With PBEsol, we obtain for Cu2GaAlO4 [P-3m1] (-0.5% uniaxial strain along [11-20]) a lattice constant a of 2.911 Å, a lattice constant c of 11.38 Å, a density of 5.743 g/cm³, a mean distance to the nearest neighbour of 1.874 Å, a shortest distance from O to its first shell of neighbours of 1.848 Å and a longest distance from O to its first shell of neighbours of 1.976 Å. With PBE, we obtain for gamma′-Fe4C [Pm-3m] a lattice constant a of 3.760 Å, a density of 7.353 g/cm³, a mean distance to the nearest neighbour of 2.036 Å, a shortest distance from Fe to its first shell of neighbours of 1.880 Å and a longest distance from Fe to its first shell of neighbours of 2.659 Å. Calculations on GaInO3 [R32] (-0.75% uniaxial strain along [0001]) with r2SCAN yield a lattice constant a of 5.290 Å, a lattice constant c of 13.83 Å, a density of 6.912 g/cm³, a mean distance to the nearest neighbour of 2.028 Å, a shortest distance from In to its first shell of neighbours of 2.089 Å and a longest distance from In to its first shell of neighbours of 2.276 Å. Calculations on O2Si [P6_222] with r2SCAN yield a lattice constant a of 5.059 Å, a lattice constant c of 5.541 Å, a density of 2.437 g/cm³ and a mean distance to the nearest neighbour of 1.608 Å. In the lab, it shows a = 5.01, c = 5.47 Å (β-quartz, high-temperature phase) and a density of 2.53 g/cm³ (β-quartz, high-temperature form). With PBE, we obtain for Ag3Ni2Sn2 [Pnma] a lattice constant a of 8.225 Å, a lattice constant b of 4.501 Å and a lattice constant c of 13.19 Å. With PBE, we obtain for AlNi6Sn6 [P6/mmm] a lattice constant a of 5.375 Å and a lattice constant c of 8.672 Å. With PBEsol, we obtain for Se4V3 [C2/m] (+2% biaxial strain in the (001) plane) a lattice constant a of 13.34 Å, a lattice constant b of 3.408 Å, a lattice constant c of 6.063 Å, a density of 6.293 g/cm³, a mean distance to the nearest neighbour of 2.477 Å and a shortest distance from V to its first shell of neighbours of 2.423 Å. When Se4V3 (C2/m) is measured, a = 13.247, b = 3.463, c = 6.204 Å (single crystal, single-crystal structure refinement, on the paper's own axes). Calculations on B12Th [Fm-3m] (+2.4% biaxial strain in the (111) plane) with r2SCAN yield a lattice constant a of 7.707 Å, a density of 5.253 g/cm³, a mean distance to the nearest neighbour of 1.857 Å, a shortest distance from B to its first shell of neighbours of 1.752 Å, a longest distance from B to its first shell of neighbours of 1.852 Å and a strain normal to the (111) plane of -0.553 %. Measurements on B12Th (UB12 type, Fm-3m) find a = 7.612 Å (powder, prepared at 65 kbar, X-ray diffraction). Calculations on ordered Sn1.5Ge0.5SiN4 [Pm] with PBE yield a lattice constant a of 8.333 Å, a lattice constant b of 3.207 Å, a lattice constant c of 8.391 Å, a density of 5.054 g/cm³, a mean distance to the nearest neighbour of 1.853 Å and a β of the conventional cell of 119.0 °. With PBE+U, we obtain for Li4TiCrO6 [C2] a lattice constant a of 5.092 Å, a lattice constant b of 8.701 Å, a lattice constant c of 5.132 Å and a β of the conventional cell of 110.3 °. With PBE, we obtain for C2SiW [P6_3mc] (-3% uniaxial strain along [0001]) a lattice constant a of 3.131 Å, a lattice constant c of 10.95 Å, a density of 8.434 g/cm³, a mean distance to the nearest neighbour of 1.930 Å, a shortest distance from Si to its first shell of neighbours of 1.883 Å and a longest distance from Si to its first shell of neighbours of 1.919 Å. Calculations on ordered Cd0.5Hg0.5S0.5Se0.5 [R3m] with PBE yield a lattice constant a of 4.305 Å, a lattice constant c of 21.14 Å, a density of 6.226 g/cm³ and a mean distance to the nearest neighbour of 2.618 Å.